Calculated properties

PBE+D3(BJ) gives PtS2 (space group P-3m1) (remark: without LO-TO splitting) a highest Γ-point phonon frequency of 334 cm⁻¹. Measurements on PtS2 (P-3m1) find a highest zone-centre phonon of 343 cm⁻¹ (film, Raman).
PBEsol predicts that Al2AgCo (space group P4/mmm) (on the lattice of CoCuAl2) has a frequency of the lowest Γ-point optical mode (negative values denote imaginary frequencies) of 143.9 cm⁻¹.
PET-OMat-S (machine-learned potential) gives MnP-type FeP (-0.5% biaxial strain in the (001) plane) an E(ε) − E(0) of 0.703 meV/atom and an average in-plane stress (σxx + σyy)/2 (tensile > 0) of -2.000 GPa.
PBEsol predicts that a sheet of As2Se3 (-1.2% uniaxial strain along a shortest lattice vector) has an IP of 5.05 eV.
PBEsol gives TiBiO3 (space group R-3c) a calculated Eg of 0.00 eV.
HSEsol gives TiZr2HfO8 (space group Amm2) a calculated Eg of 4.37 eV.
PET-OMAD-S+D3(BJ) (machine-learned potential) gives Zn6SeTe5 (space group P3m1) (-2% uniaxial strain along [1-100]) an atomic volume of 25.9 A^3/atom.
r²SCAN predicts that Mo2SSe3 (space group P-3m1) (remark: doubtful: it includes the strain energy of another functional's geometry) has a formation energy per atom of -0.79 eV atom⁻¹.